[DFT (LDA)] WTaS₃Se (P3m1, No. 156): electronic DOS in a window of about ±0.4 eV centered on the Fermi energy = 0.353 states/eV per atom
[DFT (PBE)] Ti₂BSn (P6₃/mmc, No. 194): electronic DOS in a window of about ±0.4 eV centered on the Fermi energy = 0.378 states/eV per atom
[revPBE] SrAuSi₃ (I4mm, No. 107), Ag_Au center, on 1 of 5 sublattice sites: electronic DOS in a window of about ±0.4 eV centered on the Fermi energy = 0.285 states/eV per atom
[DFT (PBE)] Sn₃Ge (P-4m2, No. 115), -1.6% biaxial strain in the (001) plane: electronic DOS in a window of about ±0.4 eV centered on the Fermi energy = 0.109 states/eV per atom
[revPBE+D3(BJ)] Sn₂CGe (Cm, No. 8), Ga_Sn center (next to 1 C), on 1 of 18 sublattice sites: electronic DOS in a window of about ±0.4 eV centered on the Fermi energy = 0.111 states/eV per atom
[DFT (PBE)] Mo₃ReS₈ (Pmm2, No. 25), Cl_S center (site 1 of 4), Cl doping level: 12.5%: electronic DOS in a window of about ±0.4 eV centered on the Fermi energy = 0.436 states/eV per atom
[DFT (r2SCAN)] Li₂AuCd (Fm-3m, No. 225), Ag_Cd center, on 1 of 8 sublattice sites: electronic DOS in a window of about ±0.4 eV centered on the Fermi energy = 0.279 states/eV per atom
[DFT (r2SCAN)] Ag₁₁CuSn₄ (Fmm2, No. 42), Vac_Ag[0] center (site 4 of 5), 32 atoms/cell: electronic DOS in a window of about ±0.4 eV centered on the Fermi energy = 0.278 states/eV per atom
[LDA (VWN)] Sc₈CuAg₃Al₄ (Pm-3m, No. 221): electronic DOS in a window of about ±0.4 eV centered on the Fermi energy = 0.842 states/eV per atom
[WC] Zr₈CN₇ (Fm-3m, No. 225): electronic DOS in a window of about ±0.4 eV centered on the Fermi energy = 0.318 states/eV per atom
[optB88-vdW] SnGeSi₅C₅ (Cm, No. 8): electronic DOS in a window of about ±0.4 eV centered on the Fermi energy = 0.150 states/eV per atom
[DFT (PBE)] L12 Ni₃Fe: electronic DOS in a window of about ±0.4 eV centered on the Fermi energy = 0.851 states/eV per atom, electron spin polarization in an energy window around E_F = -59.58 %, G_H = 98.64 GPa, polycrystalline Young's modulus (Hill) = 253.7 GPa, single-crystal elastic constant C11 = 279.6 GPa, single-crystal elastic constant C12 = 156.4 GPa [expt.: C11 250.8 GPa (rectangular parallelepiped resonance), C12 148 GPa (298 K)]
[GFN1-xTB (tight binding)] Si₂CGe (P3m1, No. 156), B_C center (site 2 of 2), on 1 of 8 sublattice sites: electronic DOS in a window of about ±0.4 eV centered on the Fermi energy = 0.085 states/eV per atom
[DFT (PBE)] LaPt₂Si₂ (P4/nmm, No. 129), Pd_Pt center (4-fold site), Pd doping level: 12.5%: electronic DOS in a window of about ±0.4 eV centered on the Fermi energy = 0.488 states/eV per atom
[DFT (PBEsol)] Ag₂Ti₂SiGe (Pmn2₁, No. 31): electronic DOS in a window of about ±0.4 eV centered on the Fermi energy = 0.728 states/eV per atom
[DFT (PBE)] Re₃MoO₁₂ (P4/mmm, No. 123), Mo_Re[0] center (site 2 of 2), 32 atoms/cell: electronic DOS in a window of about ±0.4 eV centered on the Fermi energy = 0.185 states/eV per atom
[PBE+D3(BJ)] HfTaSe₃Te (Pm, No. 6), Y_Hf center (next to 6 Se), Y doping level: 12.5%: electronic DOS in a window of about ±0.4 eV centered on the Fermi energy = 0.382 states/eV per atom
[DFT (PBE)] NaLiFe₂As₂ (P4mm, No. 99), P_As center (site 2 of 2), on 1 of 8 sublattice sites: electronic DOS in a window of about ±0.4 eV centered on the Fermi energy = 0.602 states/eV per atom
[SCAN] BaPtP (P2₁3, No. 198), Te_P center, Te doping level: 25%: electronic DOS in a window of about ±0.4 eV centered on the Fermi energy = 0.423 states/eV per atom
[r2SCAN+D3(BJ)-ATM] diamond cubic tin, Vac_Sn[0] center, 32 atoms/cell: electronic DOS in a window of about ±0.4 eV centered on the Fermi energy = 0.292 states/eV per atom
[DFT (PBEsol)] Ac2ZnPb (Fm-3m): electronic DOS in a window of about ±0.4 eV centered on the Fermi energy = 0.901 states/eV per atom
[DFT (r2SCAN)] scandium monotelluride (P6₃/mmc, No. 194): electronic DOS in a window of about ±0.4 eV centered on the Fermi energy = 0.618 states/eV per atom
[PBE+D2] Ni₄AgCuSn₂ (R-3m, No. 166): electronic DOS in a window of about ±0.4 eV centered on the Fermi energy = 0.578 states/eV per atom
[DFT (r2SCAN)] A15 Zr3Au (Pm-3n): electronic DOS in a window of about ±0.4 eV centered on the Fermi energy = 0.889 states/eV per atom